When ZrPtGe (space group P21/m) is calculated with PBEsol, the volume is 17.2 Å³ per atom. Experiment gives ZrPtGe (Pnma) a volume of 16.91 Å³/atom (295 K, diffraction).
When CoAgSn4 (space group P4/mmm) is calculated with HSEsol, the density of states within about 0.2 eV of the Fermi level is 0.479 states/eV per atom.